Relaxed structures from a DFT study of interstitial W in Sb2S3 (Pnma)

They can include metastable forms and reference structures, such as a clean host or a free molecule. Learned potentials proposed many of the starting structures, and made any amorphous part.

A periodic cell (S72Sb48W, charge -2), relaxed in r2SCAN+rVV10:
121
Lattice="0 11.4668 -11.2231 0 -11.4668 -11.2231 -11.522 0 -11.2231" pbc="T T T"
S -11.453 -0.513 -29.849
Sb -11.466 3.329 -29.735
Sb -9.6 -1.188 -28.113
S -7.657 1.43 -27.037
S -11.462 1.452 -26.999
S -7.653 -2.336 -26.313
Sb -9.562 2.584 -25.822
S -9.603 -5.215 -25.557
S -9.527 6.35 -25.496
S -9.49 0.58 -24.233
S -5.759 0.573 -24.223
Sb -9.583 -3.171 -24.077
Sb -5.733 -3.188 -24.092
S -11.371 -8.15 -23.567
S -11.396 3.493 -23.414
S -7.625 3.507 -23.387
S -11.463 -4.274 -22.798
S -7.654 -4.266 -22.808
S -7.851 7.158 -22.555
Sb -11.31 1.198 -22.515
Sb -3.83 1.174 -22.512
Sb -7.588 1.235 -22.384
Sb -9.529 -6.902 -21.771
Sb -9.533 4.622 -21.685
Sb -5.689 4.583 -21.713
S -5.702 -1.444 -21.457
S -1.865 -1.461 -21.414
S -9.574 -1.434 -21.429
S -9.584 9.991 -21.368
S -1.86 2.223 -20.715
S -5.736 2.334 -20.676
S -9.491 2.351 -20.636
S -9.76 -9.04 -20.548
Sb -3.813 -2.556 -20.173
Sb -7.641 -2.527 -20.169
Sb -11.447 -2.5 -20.077
Sb -7.749 8.779 -20.108
S -7.662 -6.254 -19.996
S -3.76 -6.223 -19.94
S -3.757 5.1 -19.872
S -11.519 5.21 -19.901
S -7.639 5.257 -19.889
S -7.608 -0.466 -18.726
S -3.752 -0.514 -18.694
S -7.677 10.898 -18.627
Sb -7.649 -8.302 -18.508
Sb -7.598 3.199 -18.525
Sb -11.484 3.187 -18.345
Sb -3.779 3.099 -18.155
S -9.608 -3.316 -17.994
S -1.849 -3.45 -17.93
S -5.735 -3.441 -17.943
S -9.59 7.997 -17.846
S -5.744 7.987 -17.833
S -9.537 -7.151 -17.181
S -5.753 -7.216 -17.23
S -5.709 4.296 -17.174
S -1.851 -7.2 -17.107
S -9.534 4.199 -17.097
Sb -5.643 -1.174 -16.999
Sb -9.555 -1.069 -16.982
S -1.969 4.322 -16.982
Sb -5.741 10.284 -16.93
Sb -1.927 -1.239 -16.827
Sb -3.914 -4.688 -16.107
Sb -0.071 -4.598 -16.058
Sb -11.424 -4.47 -16.097
Sb -7.661 6.878 -16.076
Sb -3.79 6.908 -16.076
Sb -7.6 -4.573 -15.875
S -3.851 -10.019 -15.78
S -7.705 1.26 -15.747
S -3.73 1.471 -15.742
S -3.809 -2.373 -15.289
S -7.724 -2.051 -15.255
S -11.456 -2.19 -15.184
S -0.015 -2.314 -15.113
S -3.793 9.187 -15.101
Sb -5.761 -8.891 -14.575
Sb -1.857 2.63 -14.565
Sb -1.959 -8.884 -14.514
Sb -9.67 2.569 -14.507
S -5.75 -5.164 -14.365
Sb -5.871 2.33 -14.363
S -1.818 6.312 -14.359
S -1.985 -5.23 -14.323
S -5.709 6.231 -14.339
W -6.91 -0.127 -13.816
S -9.291 0.333 -13.186
S -4.721 -0.38 -13.137
S -1.949 -10.906 -12.951
S -1.697 0.579 -12.936
Sb -1.891 8.312 -12.809
Sb -1.957 -3.238 -12.659
Sb -9.598 -3.118 -12.52
Sb -5.898 -2.461 -12.436
S -3.866 3.304 -12.261
S -3.852 -7.983 -12.193
S -7.744 3.463 -12.074
S -3.787 7.182 -11.594
S -0.046 7.142 -11.511
Sb -7.592 0.914 -11.433
S -3.441 -4.48 -11.172
Sb -3.518 1.115 -11.157
Sb -0.108 -10.196 -11.005
Sb -5.757 4.484 -10.51
Sb -1.944 -6.701 -10.363
Sb -1.859 4.585 -10.417
S -1.954 -1.43 -10.194
S -5.776 -1.487 -10.062
S -1.835 2.295 -9.461
S -5.656 2.32 -9.348
Sb -3.718 -2.671 -8.915
Sb -0.019 8.891 -8.832
S -0.108 -6.039 -8.595
S -0.07 -0.425 -7.472
S -3.858 -0.546 -7.42
Sb -3.833 3.176 -7.306
S -1.866 -3.415 -6.638
Sb -1.898 -1.146 -5.654
S -0.048 1.436 -4.485

A periodic cell (S36Sb24W, charge -3, atomic moments summing to 0.8 μB), relaxed in r2SCAN+rVV10 with forces of up to 0.13 eV/Å left:
61
Lattice="0 0 -11.2231 0 -11.4668 0 -11.522 0 0" pbc="T T T"
S -0.009 -4.54 -11.208
Sb -5.778 -6.906 -10.616
Sb -9.684 -6.811 -10.641
Sb -1.851 -6.791 -10.621
S -5.772 -1.606 -10.113
S -9.704 -1.579 -10.015
S -1.857 -1.541 -9.986
S -5.754 -9.198 -9.676
S -9.6 -9.208 -9.61
S -1.938 -9.203 -9.605
S 0.001 -6.383 -8.789
S -7.644 -6.294 -8.837
S -3.872 -6.275 -8.838
Sb -0.027 -2.866 -8.773
Sb -3.868 -2.693 -8.766
Sb -7.647 -2.743 -8.671
Sb -3.857 -8.337 -7.382
S -7.622 -0.615 -7.386
S -3.882 -0.616 -7.385
Sb -11.508 -8.454 -7.335
Sb -7.615 -8.342 -7.339
S -11.514 -0.718 -7.319
S -5.754 -3.539 -6.635
S -9.591 -3.539 -6.469
S -1.882 -3.541 -6.421
S -9.54 -7.266 -6.134
S -1.935 -7.268 -6.135
S -5.734 -7.212 -6.049
Sb -5.75 -1.262 -5.694
Sb -9.667 -1.279 -5.487
Sb -1.823 -1.27 -5.463
S -7.722 -10.016 -4.67
S -3.877 -10.011 -4.661
S -0.033 -9.903 -4.705
Sb -11.52 -4.964 -4.706
Sb -3.77 -4.678 -4.587
Sb -7.768 -4.697 -4.505
S -7.703 -2.385 -3.776
S -3.802 -2.377 -3.79
S -11.502 -1.73 -3.643
Sb -9.61 -8.801 -3.48
Sb -1.991 -8.795 -3.465
Sb -5.793 -8.899 -3.396
S -9.783 -5.366 -2.873
S -1.728 -5.359 -2.913
S -5.742 -5.239 -2.917
W -0.021 -3.642 -2.217
S -5.768 -10.974 -1.918
S -9.632 -10.84 -1.904
S -1.884 -10.837 -1.917
Sb -5.749 -3.126 -1.281
Sb -2.281 -2.33 -1.255
S -7.69 -8.05 -1.165
S -3.834 -8.056 -1.2
Sb -9.243 -2.347 -1.194
S -11.516 -7.995 -1.08
S -7.722 -4.267 -0.271
S -3.733 -4.24 -0.273
Sb -7.71 -10.33 -0.183
Sb -3.811 -10.327 -0.197
Sb -11.519 -10.26 -0.041

A periodic cell (S36Sb24W, charge +2), relaxed in r2SCAN+rVV10 with forces of up to 0.20 eV/Å left:
61
Lattice="0 0 -11.2231 0 -11.4668 0 -11.522 0 0" pbc="T T T"
Sb -5.723 -7.008 -10.454
Sb -9.604 -6.936 -10.537
Sb -1.964 -7.007 -10.431
S -9.629 -1.405 -10.069
S -5.574 -1.213 -10.12
S -2.13 -1.22 -10.112
W -3.87 -11.018 -9.556
S -9.619 -9.284 -9.629
S -5.548 -9.276 -9.186
S -2.073 -9.309 -9.222
S -7.66 -6.379 -8.796
S -0.025 -6.356 -8.788
Sb -3.875 -2.667 -8.818
Sb -0.048 -2.429 -8.772
S -3.827 -6.193 -8.703
Sb -7.704 -2.459 -8.734
S -3.85 -0.611 -7.328
S -7.661 -0.438 -7.288
S -0.022 -0.437 -7.281
Sb -3.812 -8.224 -7.186
Sb -11.495 -8.295 -7.112
Sb -7.684 -8.308 -7.095
S -9.582 -3.366 -6.675
S -5.771 -3.433 -6.525
S -1.901 -3.431 -6.512
S -9.566 -7.085 -5.933
S -5.828 -7.124 -5.897
S -1.785 -7.104 -5.881
Sb -9.592 -1.131 -5.593
Sb -5.827 -1.174 -5.488
Sb -1.837 -1.173 -5.474
Sb -11.5 -4.553 -4.793
Sb -7.68 -4.567 -4.769
Sb -3.825 -4.541 -4.831
S -3.882 -9.91 -4.684
S -11.475 -9.972 -4.586
S -7.788 -9.968 -4.599
S -11.497 -2.254 -3.838
S -7.692 -2.266 -3.819
S -3.841 -2.302 -3.81
Sb -5.804 -8.781 -3.48
Sb -1.928 -8.795 -3.464
Sb -9.626 -8.818 -3.321
S -5.77 -5.201 -3.063
S -1.877 -5.183 -3.073
S -9.593 -5.17 -2.992
S -5.848 -11.016 -2.123
S -1.893 -11.014 -2.114
S -9.607 -10.934 -1.766
Sb -5.735 -3.176 -1.573
Sb -1.899 -3.174 -1.565
Sb -9.584 -3.179 -1.42
S -3.859 -7.997 -1.258
S -7.626 -8.054 -1.008
S -0.071 -8.07 -1.023
Sb -3.87 -10.395 -0.802
S -3.799 -4.252 -0.277
S -7.61 -4.223 -0.202
S -0.027 -4.235 -0.193
Sb -7.743 -10.324 -0.093
Sb -11.493 -10.307 -0.035

A periodic cell (S36Sb24W, charge +2), relaxed in r2SCAN+rVV10 with forces of up to 0.48 eV/Å left:
61
Lattice="0 0 -11.2231 0 -11.4668 0 -11.522 0 0" pbc="T T T"
Sb -0.008 -10.22 -11.079
Sb -9.886 -6.767 -10.56
Sb -5.855 -6.424 -10.511
Sb -2.141 -6.924 -10.409
S -5.776 -1.468 -10.29
S -9.614 -1.359 -10.252
S -1.951 -1.403 -10.219
S -9.591 -9.071 -9.659
S -1.971 -9.2 -9.472
Sb -7.701 -2.546 -9.067
S -5.869 -9.701 -8.997
Sb -3.855 -2.559 -8.982
Sb -0.012 -2.487 -8.952
S -7.687 -6.153 -8.682
S -0.04 -6.213 -8.732
S -4.158 -6.267 -8.613
W -6.132 -7.767 -8.107
S -7.658 -0.576 -7.439
S -3.859 -0.551 -7.433
S -11.507 -0.467 -7.444
Sb -11.471 -8.218 -7.104
Sb -8.339 -9.021 -6.829
S -9.593 -3.411 -6.669
S -5.742 -3.444 -6.652
S -1.9 -3.426 -6.724
Sb -3.515 -8.712 -6.627
S -5.417 -7.33 -5.856
S -9.626 -7.059 -5.929
S -1.82 -7.084 -5.872
Sb -5.744 -1.189 -5.673
Sb -1.918 -1.186 -5.695
Sb -9.613 -1.139 -5.72
Sb -11.514 -4.499 -4.906
Sb -7.704 -4.516 -4.906
Sb -3.837 -4.522 -4.913
S -3.756 -10.039 -4.476
S -0.034 -9.947 -4.492
S -7.717 -9.837 -4.475
S -0.01 -2.217 -3.971
S -7.673 -2.266 -3.907
S -3.81 -2.248 -3.924
Sb -1.901 -8.849 -3.218
Sb -9.698 -8.722 -3.234
S -5.743 -5.187 -3.161
S -9.613 -5.109 -3.15
Sb -5.81 -8.699 -3.061
S -1.879 -5.16 -3.149
S -5.751 -10.885 -1.868
S -9.652 -10.823 -1.798
S -1.948 -10.896 -1.728
Sb -9.63 -3.064 -1.656
Sb -5.726 -3.136 -1.662
Sb -1.878 -3.159 -1.641
S -7.631 -7.97 -1.159
S -3.953 -7.981 -0.862
S -0.103 -7.914 -0.941
S -7.71 -4.162 -0.431
S -3.767 -4.247 -0.384
S -11.475 -4.252 -0.338
Sb -7.771 -10.248 -0.172
Sb -3.797 -10.323 -0.053

A periodic cell (S36Sb24W), relaxed in r2SCAN+rVV10 with forces of up to 0.13 eV/Å left:
61
Lattice="0 0 -11.2231 0 -11.4668 0 -11.522 0 0" pbc="T T T"
S -3.74 -3.786 -11.156
Sb -1.773 -6.998 -10.652
Sb -5.672 -6.957 -10.628
Sb -9.561 -6.915 -10.542
S -6.034 -1.193 -10.538
S -9.892 -1.352 -10.305
S -1.925 -1.388 -10.107
S -1.813 -9.289 -9.673
S -9.588 -9.22 -9.628
S -5.736 -9.195 -9.624
W -4.208 -2.049 -9.553
Sb -7.492 -2.595 -9.081
Sb -0.031 -2.647 -9.063
S -3.614 -6.517 -8.929
S -11.481 -6.305 -8.807
S -7.685 -6.313 -8.846
Sb -5.1 -4.094 -8.254
S -3.92 -0.667 -7.651
S -7.545 -0.573 -7.424
Sb -7.61 -8.295 -7.275
S -11.406 -0.61 -7.338
Sb -3.74 -8.402 -7.201
Sb -11.451 -8.288 -7.249
S -9.442 -3.564 -6.459
S -1.972 -3.536 -6.506
S -5.65 -7.141 -6.102
S -9.532 -7.17 -6.011
S -1.852 -7.18 -6.002
S -5.825 -3.306 -5.977
Sb -5.631 -0.892 -5.753
Sb -9.544 -1.211 -5.698
Sb -1.789 -1.269 -5.635
Sb -0.081 -4.561 -4.772
S -11.502 -10.006 -4.655
S -3.816 -9.959 -4.686
S -7.649 -9.94 -4.695
Sb -7.9 -4.624 -4.555
Sb -3.793 -4.546 -4.498
S -11.514 -2.19 -3.976
S -3.751 -2.263 -3.565
S -7.716 -2.389 -3.492
Sb -9.588 -8.888 -3.392
Sb -5.741 -8.861 -3.435
Sb -1.859 -8.898 -3.378
S -9.773 -5.179 -2.92
S -1.842 -5.106 -2.85
S -5.654 -5.281 -2.808
S -9.509 -10.958 -1.953
S -1.921 -10.972 -1.926
S -5.72 -10.888 -1.945
Sb -5.854 -3.068 -1.764
Sb -1.795 -2.943 -1.392
Sb -9.691 -3.033 -1.342
S -11.443 -8.077 -1.211
S -7.627 -7.94 -1.158
S -3.791 -8.028 -1.133
S -7.715 -4.176 -0.251
Sb -11.433 -10.358 -0.155
Sb -3.754 -10.301 -0.164
Sb -7.644 -10.212 -0.205
S -11.515 -4.31 -0.095

A periodic cell (S36Sb24W), relaxed in r2SCAN+rVV10 with forces of up to 0.15 eV/Å left:
61
Lattice="0 0 -11.2231 0 -11.4668 0 -11.522 0 0" pbc="T T T"
Sb -5.689 -6.995 -10.452
Sb -9.655 -6.993 -10.444
Sb -1.906 -6.732 -10.421
S -9.561 -1.473 -10.083
S -5.807 -1.466 -10.092
S -1.949 -9.31 -10.009
S -1.935 -1.119 -9.885
S -9.623 -9.33 -9.654
S -5.766 -9.328 -9.662
S -3.773 -6.452 -8.776
S -0.072 -6.452 -8.765
S -7.692 -6.293 -8.818
Sb -11.479 -2.578 -8.813
Sb -7.682 -2.576 -8.8
Sb -3.896 -2.576 -8.827
W -1.928 -10.677 -8.209
S -3.759 -0.417 -7.421
S -0.091 -0.426 -7.415
S -7.669 -0.515 -7.288
Sb -7.673 -8.164 -6.998
Sb -3.566 -8.734 -6.949
Sb -0.275 -8.743 -6.946
S -9.721 -3.284 -6.641
S -5.606 -3.262 -6.621
S -1.912 -3.318 -6.528
S -1.908 -7.169 -5.899
S -9.404 -6.914 -5.774
S -5.964 -6.894 -5.761
Sb -9.423 -1.118 -5.424
Sb -5.932 -1.102 -5.401
Sb -1.902 -1.159 -5.279
Sb -7.687 -5.055 -4.974
Sb -11.48 -4.53 -4.867
Sb -3.868 -4.511 -4.881
S -7.71 -9.933 -4.681
S -3.852 -9.981 -4.601
S -0.039 -9.993 -4.605
S -7.676 -2.131 -3.921
S -11.496 -2.271 -3.785
S -3.836 -2.273 -3.766
Sb -9.585 -8.844 -3.279
Sb -5.815 -8.843 -3.277
Sb -1.939 -8.838 -3.272
S -9.578 -5.153 -3.075
S -1.897 -5.174 -3.092
S -5.77 -5.147 -3.093
S -1.937 -11.058 -2.049
S -9.567 -11.025 -2.018
S -5.833 -11.026 -2.012
Sb -1.898 -3.173 -1.643
Sb -9.529 -3.163 -1.468
Sb -5.781 -3.153 -1.494
S -11.516 -8.146 -1.226
S -7.702 -8.108 -1.16
S -3.891 -8.142 -1.23
Sb -11.456 -10.461 -0.37
Sb -3.95 -10.457 -0.362
S -7.644 -4.327 -0.254
S -11.483 -4.185 -0.275
S -3.822 -4.182 -0.294
Sb -7.701 -10.31 -0.04

A periodic cell (S36Sb24W, charge -2), relaxed in r2SCAN+rVV10:
61
Lattice="0 0 -11.2231 0 -11.4668 0 -11.522 0 0" pbc="T T T"
Sb -5.79 -6.498 -10.315
S -5.806 -1.587 -10.296
S -9.642 -1.437 -10.262
S -1.985 -1.449 -10.259
Sb -9.536 -6.795 -10.229
Sb -2.063 -6.799 -10.182
S -9.643 -9.094 -9.443
S -1.908 -9.087 -9.408
S -5.79 -9.763 -9.244
Sb -7.759 -2.681 -9.075
Sb -3.87 -2.701 -9.055
Sb -0.043 -2.558 -9.022
S -7.523 -6.159 -8.514
S -0.004 -6.182 -8.548
S -4.056 -6.145 -8.496
W -5.802 -7.911 -7.894
S -7.67 -0.65 -7.526
S -3.898 -0.652 -7.52
S -0.037 -0.491 -7.533
Sb -11.519 -8.247 -7.01
Sb -8.068 -9.164 -6.851
Sb -3.49 -9.158 -6.818
S -9.626 -3.412 -6.752
S -5.777 -3.473 -6.676
S -1.946 -3.408 -6.75
S -9.498 -7.223 -5.925
S -2.008 -7.214 -5.934
Sb -9.618 -1.134 -5.796
Sb -1.956 -1.114 -5.802
S -5.811 -6.981 -5.65
Sb -5.781 -1.185 -5.691
Sb -7.682 -4.585 -4.977
Sb -3.907 -4.571 -4.976
Sb -0.042 -4.546 -4.965
S -3.981 -9.887 -4.452
S -0.054 -9.87 -4.471
S -7.648 -9.92 -4.407
S -0.023 -2.247 -4.055
S -7.722 -2.24 -3.986
S -3.86 -2.237 -3.996
Sb -5.818 -8.42 -3.451
Sb -9.691 -8.756 -3.171
S -9.654 -5.142 -3.194
S -5.788 -5.076 -3.182
S -1.893 -5.122 -3.192
Sb -1.906 -8.725 -3.102
S -9.644 -10.832 -1.782
S -1.952 -10.838 -1.765
S -5.772 -10.745 -1.762
Sb -9.645 -3.1 -1.721
Sb -1.873 -3.095 -1.663
Sb -5.76 -3.023 -1.67
S -0.043 -7.918 -1.063
S -7.683 -7.878 -0.854
S -3.863 -7.882 -0.846
S -7.711 -4.199 -0.495
S -3.8 -4.223 -0.503
S -11.518 -4.252 -0.403
Sb -7.594 -10.181 -0.022
Sb -3.953 -10.195 -0.041
Sb -0.009 -10.158 -0.018

A periodic cell (S72Sb48W, charge +1, atomic moments summing to 0.9 μB), relaxed in r2SCAN+rVV10:
121
Lattice="0 11.4668 -11.2231 0 -11.4668 -11.2231 -11.522 0 -11.2231" pbc="T T T"
Sb -11.455 3.147 -29.739
Sb -9.592 -1.16 -28.102
S -7.684 1.44 -27.039
S -7.681 -2.271 -26.337
Sb -9.64 2.57 -25.887
S -9.59 -5.204 -25.56
S -9.61 6.263 -25.547
S -5.789 0.537 -24.268
S -9.665 0.571 -24.252
Sb -9.609 -3.177 -24.048
Sb -5.763 -3.098 -23.984
S -11.52 -8.021 -23.472
S -7.702 3.458 -23.467
S -11.521 -4.279 -22.779
S -7.666 -4.269 -22.788
S -7.681 7.191 -22.78
Sb -11.495 -10.321 -22.56
Sb -7.746 1.162 -22.549
Sb -3.856 1.159 -22.547
Sb -5.801 4.561 -21.785
Sb -9.587 -6.904 -21.725
Sb -9.624 4.574 -21.716
S -1.924 -1.455 -21.422
S -9.598 -1.425 -21.429
S -5.762 -1.45 -21.422
S -9.597 10.04 -21.428
S -9.571 -9.193 -20.755
S -1.923 2.302 -20.751
S -9.632 2.295 -20.729
S -5.766 2.306 -20.746
Sb -3.842 -2.598 -20.174
Sb -7.694 -2.535 -20.167
Sb -11.504 8.93 -20.165
Sb -11.505 -2.527 -20.138
Sb -7.687 8.933 -20.139
S -11.519 -6.282 -19.982
S -7.684 5.196 -19.97
S -3.843 5.213 -20.001
S -7.71 -6.24 -19.926
S -3.856 -6.231 -19.903
S -11.505 5.234 -19.917
S -3.844 -0.578 -18.684
Sb -3.846 3.097 -18.739
S -11.492 -0.496 -18.637
S -7.686 -0.519 -18.638
S -0.003 -0.52 -18.64
S -7.705 10.967 -18.642
Sb -7.757 3.149 -18.52
Sb -7.663 -8.287 -18.412
S -5.768 -3.483 -17.869
S -1.915 -3.481 -17.88
S -5.774 8.067 -17.872
S -9.598 -3.434 -17.837
S -9.603 8.032 -17.845
S -5.738 4.265 -17.296
S -1.94 4.265 -17.299
S -9.621 -7.187 -17.172
S -9.589 4.275 -17.169
S -5.784 -7.171 -17.137
S -1.917 -7.172 -17.141
Sb -9.604 -1.159 -16.87
Sb -5.773 -1.212 -16.912
Sb -1.908 -1.212 -16.909
Sb -5.757 10.332 -16.886
S -3.84 1.254 -16.191
Sb -7.667 -4.561 -16.077
Sb -3.841 -4.576 -16.076
Sb -0.016 -4.563 -16.091
Sb -11.495 -4.543 -16.07
Sb -7.699 6.922 -16.079
Sb -3.84 6.995 -16.118
S -3.852 -9.997 -15.805
S -7.648 1.457 -15.771
S -0.042 1.454 -15.785
S -3.841 9.262 -15.154
S -11.52 -2.268 -15.102
S -7.675 -2.288 -15.109
S -3.838 -2.306 -15.119
S -0.008 -2.291 -15.12
Sb -6.196 3.386 -14.914
Sb -1.48 3.389 -14.915
Sb -9.58 2.567 -14.656
Sb -5.778 -8.891 -14.569
Sb -1.925 -8.892 -14.576
S -5.757 -5.203 -14.324
S -1.917 -5.204 -14.324
S -5.712 6.363 -14.344
S -1.969 6.362 -14.341
W -3.839 1.871 -14.146
S -1.916 -10.933 -13.053
S -9.565 0.558 -13.032
S -5.485 0.575 -12.941
S -2.181 0.577 -12.941
Sb -9.604 -3.173 -12.818
Sb -5.757 -3.162 -12.808
Sb -1.927 -3.164 -12.809
Sb -1.935 8.367 -12.758
S -3.848 -8.023 -12.273
S -7.647 3.477 -12.203
S -0.042 3.495 -12.185
S -3.839 3.376 -12.119
S -3.85 7.212 -11.551
S -0.025 7.2 -11.563
S -3.84 -4.269 -11.546
Sb -7.661 1.21 -11.291
Sb -0.063 1.214 -11.298
Sb -3.853 1.103 -10.96
Sb -1.89 -6.912 -10.568
Sb -5.803 4.601 -10.423
Sb -1.883 4.611 -10.419
S -5.755 -1.465 -10.169
S -1.916 -1.461 -10.165
S -5.811 2.332 -9.408
S -1.882 2.348 -9.393
Sb -3.832 -2.562 -8.892
S -3.838 -0.5 -7.417
Sb -3.846 3.21 -7.19
Sb -0.027 3.178 -7.196
S -1.898 -3.403 -6.643
Sb -1.913 -1.136 -5.663
S -0.009 1.444 -4.597

A periodic cell (S72Sb48W, charge +4, atomic moments summing to 1.6 μB), relaxed in r2SCAN+rVV10:
121
Lattice="0 11.4668 -11.2231 0 -11.4668 -11.2231 -11.522 0 -11.2231" pbc="T T T"
Sb -11.477 3.184 -29.699
Sb -9.656 -1.135 -28.18
Sb -11.512 -4.651 -27.162
S -11.468 1.428 -27.135
S -7.693 1.441 -26.988
S -7.727 -2.283 -26.355
S -11.519 -2.335 -26.287
Sb -9.628 2.527 -25.769
S -9.574 -5.24 -25.509
S -9.667 6.231 -25.516
S -9.595 0.47 -24.262
S -5.76 0.499 -24.238
Sb -9.587 -3.22 -23.959
Sb -5.769 -3.232 -23.98
S -11.503 -8.07 -23.456
S -7.723 3.396 -23.467
S -7.675 7.254 -22.775
S -7.651 -4.377 -22.735
Sb -11.424 1.077 -22.516
Sb -7.659 1.126 -22.476
Sb -3.857 1.163 -22.489
Sb -9.499 -6.985 -21.778
Sb -9.719 4.484 -21.778
Sb -5.838 4.557 -21.726
S -5.738 -1.484 -21.462
S -1.97 -1.49 -21.458
S -9.575 -1.525 -21.361
S -9.656 9.938 -21.362
S -9.534 -9.279 -20.79
S -9.695 2.189 -20.795
S -5.799 2.291 -20.728
S -1.912 2.296 -20.719
Sb -7.64 -2.613 -20.184
Sb -3.856 -2.604 -20.189
S -7.571 -6.407 -19.986
S -11.436 -6.275 -20.013
S -7.788 5.19 -20.012
S -3.858 5.212 -20.001
S -3.852 -6.333 -19.857
Sb -11.422 -2.546 -19.901
Sb -7.8 8.906 -19.911
S -3.854 -0.555 -18.661
S -0.08 -0.554 -18.67
S -7.621 -0.547 -18.676
S -11.519 -0.433 -18.588
S -7.712 11.014 -18.59
Sb -7.743 3.187 -18.464
Sb -3.852 3.168 -18.528
Sb -7.654 -8.356 -18.307
S -9.678 -3.379 -18.047
S -9.553 8.082 -18.031
S -5.768 -3.474 -17.839
S -1.946 -3.476 -17.836
S -5.783 8.08 -17.82
S -9.562 -7.169 -17.195
S -9.653 4.302 -17.185
S -5.816 4.276 -17.236
S -1.89 4.272 -17.242
S -5.815 -7.14 -17.059
S -1.887 -7.145 -17.061
Sb -9.566 -1.126 -16.974
Sb -5.743 -1.173 -16.924
Sb -1.95 -1.176 -16.918
Sb -5.873 10.281 -16.691
Sb -3.864 -4.512 -16.272
Sb -7.616 6.897 -16.101
Sb -3.853 6.925 -16.13
S -3.857 1.515 -15.988
Sb -7.722 -4.643 -15.941
S -7.764 1.426 -15.905
S -3.85 -9.956 -15.737
S -11.497 -2.282 -15.132
S -7.722 -2.331 -15.064
S -3.856 -2.341 -15.105
S -3.855 9.186 -15.102
Sb -5.809 2.606 -14.775
Sb -1.9 2.607 -14.78
Sb -9.606 2.531 -14.547
Sb -5.782 -8.89 -14.449
Sb -1.929 -8.892 -14.435
S -5.773 6.242 -14.382
S -1.932 6.245 -14.387
S -5.811 -5.237 -14.334
S -1.91 -5.238 -14.334
S -5.826 0.414 -13.356
S -1.887 0.413 -13.361
S -1.947 -10.971 -13.011
Sb -5.896 -3.126 -13.016
Sb -1.831 -3.134 -13.012
S -9.637 0.478 -13.03
Sb -1.943 8.232 -12.752
Sb -9.65 -3.218 -12.735
S -3.851 3.406 -12.54
S -3.851 -8.035 -12.261
S -7.604 3.333 -12.232
S -0.099 3.333 -12.234
Sb -3.854 1.06 -12.069
S -3.864 -4.281 -11.667
S -3.856 7.074 -11.569
S -0.04 -4.203 -11.542
S -0.061 7.084 -11.514
Sb -7.804 1.077 -11.288
Sb -0.056 -10.343 -11.247
Sb -1.868 -6.906 -10.5
Sb -5.681 4.392 -10.388
Sb -2.02 4.381 -10.378
S -5.529 -1.282 -10.12
S -2.203 -1.268 -10.147
Sb -3.854 -2.987 -9.471
W -3.856 0.404 -9.364
S -5.676 2.027 -9.413
S -2.016 2.033 -9.376
Sb -0.065 8.851 -8.956
S -0.12 5.055 -8.764
S -3.85 -0.383 -7.253
Sb -0.041 3.109 -7.08
Sb -3.85 3.185 -6.941
S -1.934 -3.374 -6.595
Sb -1.824 -1.177 -5.457
Sb -0.091 -4.565 -4.882
S -0.013 1.444 -4.539
